DFT results

We ran DFT-LDA on the (100) surface of YCu2 (Imma) (4.2 Å film) (remark: doubtful: it includes the strain energy of another functional's geometry) and found that its surface energy is 1.68 J m-2.
We ran r2SCAN meta-GGA on the (110) surface of RuAl2 (I4/mmm) (8.9 Å film) and found that its surface energy is 1.94 J m-2.
We ran r2SCAN meta-GGA on AlIn (P4/mmm) and found that its N(E) within ~0.4 eV of EF is 0.407 states/eV per atom, its direction-averaged Drude plasma frequency is 12.16 eV, its Drude plasma frequency for light polarized in the basal plane is 11.67 eV, its Drude plasma energy ħω_p along the c axis is 13.09 eV, its ρ0λ averaged over transport directions is 5.808 10⁻¹⁶ Ω m² and its basal-plane ρλ is 6.218 10⁻¹⁶ Ω m².
We ran AM05 on Ag3Au (Cmmm) (remark: doubtful) and found that its N(E) within ~0.4 eV of EF is 0.246 states/eV per atom.
When the (100) facet of CoCuBaAs2 (I-4m2) (film thickness 6.2 Å) is calculated with GGA-PBE, the E_vac − EF is 3.06 eV.
When a sulfur atom occupying a phosphorus lattice site in Ga2NP (P3m1) (11.1% S-doped, under -4.5% (0001) epitaxial strain) is calculated with GGA-PBEsol, the N(E) within ~0.4 eV of EF is 0.098 states/eV per atom.
When a silver atom occupying a zinc lattice site in Zn3Li (P6_3/mmc) (16.7% Ag doping) is calculated with LAK, the N(E) within ~0.4 eV of EF is 0.256 states/eV per atom.
When a nitrogen atom occupying an oxygen lattice site (site 1 of 4) in Zn3CdO4 (P3m1) (25% N doping) is calculated with WC, the theoretical ε(lowest unoccupied) − ε(highest occupied) is 0.000 eV.
We ran LAK on the (001) surface of KSbS2 (C2/c) (14.6 Å film) and found that its theoretical direct gap Eg,dir is 1.671 eV. When bulk KSbS2 (C2/c) is measured, the band gap is 1.67 eV (polycrystal, 300 K, database entry flagged as not calculated).
When the (010) facet of FeCo (Cmme) (film thickness 5.9 Å) is calculated with GGA-PBE, the N(E) within ~0.2 eV of EF is 1.003 states/eV per atom, the spin polarisation in the vicinity of the Fermi level is -55.52 % and the highest spin magnetic moment among all atomic sites is 2.625 Bohr magnetons.
We ran r2SCAN+rVV10 on a neutral Ge-on-Si antisite (next to 2 Ge and 8 Mo) in V2Mo8Ge3Si3 (C2) (32-atom cell) and found that its N(E) within ~0.4 eV of EF is 0.575 states/eV per atom.
We ran HSE06@PBE on the (100) facet of GaLiSSe (Pmn2_1) (film thickness 3.9 Å) and found that its EA is 3.27 eV.
We ran SevenNet-0 (machine-learned potential) on a nitrogen atom occupying an oxygen lattice site (next to 3 Cd and 3 Zn) in ZnCdMgO3 (P3m1) (1 out of 12) and found that its substitutional energy is 3.97 eV.
When the (100) surface of TiTa (Cmmm) (6.5 Å film) is calculated with GGA-PBE, the N(E) within ~0.2 eV of EF is 1.358 states/eV per atom.
When a hafnium atom occupying a tantalum lattice site (next to 2 As and 4 P) in Ta2AsP (Imm2) (25% Hf doping) is calculated with GGA-PBE, the a-axis length is 3.399 Å, the unit-cell edge length b is 3.466 Å, the unit-cell edge length c is 11.73 Å, the ⟨dNN⟩ (dopant site, 6-fold coordination) is 2.629 Å and the atomic volume change ΔΩ/Ω0 is 3.288 %.
We ran GGA-PBEsol on a neutral missing aluminum atom in AlTi2N (Cmcm) (-0.5% biaxial strain in the (10-10) plane of the ordered structure, 32-atom supercell, referenced to the pure elements) and found that its E_form is 3.26 eV.
We ran PBE0 on TaVO5 (Pmm2) and found that its theoretical max. energy gap near EF is 2.985 eV and its theoretical ε(lowest unoccupied) − ε(highest occupied) is 2.985 eV.
We ran GGA-PBE on α-Sn (Fd-3m) and found that its Poisson's ratio (Voigt–Reuss–Hill average) is 0.260, its longitudinal acoustic velocity (polycrystalline average) is 3.438 km/s, its transverse wave speed cT in a polycrystalline solid is 1.959 km/s and its Debye temperature derived from elastic moduli is 194.8 K. Experimentally, it has a Debye temperature of 210 K (gray). Experimentally, Sn (I41/amd) has a longitudinal speed of sound of 3390 m/s, or 3.39 km/s (polycrystal). Experimentally, Sn (beta (white tin), I41/amd) has a Poisson's ratio of 0.33. Experimentally, Sn (β-Sn (white), I41/amd) has a transverse speed of sound of 1650 m/s (293 K).
When a neutral missing sulfur atom in a sheet of In2SeS (36 atoms/cell) is calculated with DFT-LDA, the EA is 5.03 eV.
When a neutral missing hydrogen atom in a sheet of LiOH (24-atom supercell, elemental reference states) is calculated with MACE-MPA-0 (machine-learned potential), the E_form is 3.25 eV.
We ran GGA-PBEsol on PbSc3 (I4/mmm) and found that its V/N is 22.8 Å3/atom.
When the (10-10) surface of wurtzite InP (P63mc) (3.6 Å film) is calculated with HSE06@PBE, the theoretical direct gap Eg,dir is 2.421 eV. Experimentally, InP (P63mc) has a band gap of 1.42 eV (nanostructure, 300 K, photoluminescence).
When GaBAsSb (R3m) is calculated with PET-MAD-S 1.6 (machine-learned potential), the frequency of the lowest Γ-point optical mode (negative values denote imaginary frequencies) is 76.13 cm-1.
When an yttrium atom occupying a zirconium lattice site in ZrHfO4 (I-4m2) (20% Y doping) is calculated with r2SCANh, the theoretical ε(lowest unoccupied) − ε(highest occupied) is 0.000 eV, the total magnetic moment per cell is 1 Bohr magnetons and the highest spin magnetic moment among all atomic sites is 0.150 Bohr magnetons.
When Mg substituting for Zn in ZnCr2S4 (I41/amd) (1 in 4) is calculated with GGA-PBE, the total magnetic moment per cell is 24 Bohr magnetons and the highest spin magnetic moment among all atomic sites is 2.905 Bohr magnetons.
When a sheet of Si3H (with Cl for the outermost H) is calculated with r2SCAN meta-GGA, the ionisation energy is 5.85 eV.
When a neutral arsenic-on-nitrogen antisite (site 3 of 4) in AlGa5N4As2 (P3m1) (36-atom supercell, elemental reference states) is calculated with GGA-PBEsol, the E_form is 1.36 eV.
We ran GGA-PBE on Co2TiSnO6 (R3) and found that its theoretical band-gap energy is 0.19 eV.
We ran PET-MAD-S 1.6 (machine-learned potential) on the (100) facet of Al5P3As2 (Imm2) (film thickness 7.9 Å) and found that its surface energy is 0.91 J m-2.
When the (110) facet of GeSiO4 (C222_1) (film thickness 5.1 Å) is calculated with MACE-MPA-0 (machine-learned potential), the surface energy is 0.55 J m-2.
We ran GGA-PBE on K4SbP2 (Cmcm) and found that its mean nearest-neighbour distance of P is 2.516 Å.
We ran GGA-PBEsol on a sheet of BiSb3Te4Se2 (remark: doubtful) and found that its ionisation energy is 5.17 eV.